- rhombohedral ordered Si0.5Ge0.5 (No. 166), ε_[11-20] = +1%, uniaxial: GFN1-xTB (tight binding) (remark: without LO-TO splitting) highest-frequency Γ mode without LO–TO splitting 389 cm^-1; vs experimental value: Si0.5Ge0.5 (diamond-type random alloy, Fd-3m): highest zone-centre phonon 490 cm⁻¹ (film, 300 K, Raman scattering)
- tetragonal BaPd2PSb (No. 99): PET-MAD-S 1.6 (machine-learned potential) (remark: without LO-TO splitting) highest-frequency Γ mode without LO–TO splitting 257 cm^-1
- orthorhombic Fe2MnNi3B6 (No. 38): SevenNet-0 (machine-learned potential) (remark: without LO-TO splitting) highest-frequency Γ mode without LO–TO splitting 744 cm^-1
- rhombohedral Zn2GeSnO6 (No. 146): MACE-MPA-0+D3(BJ) (machine-learned potential) (remark: without LO-TO splitting) highest-frequency Γ mode without LO–TO splitting 622 cm^-1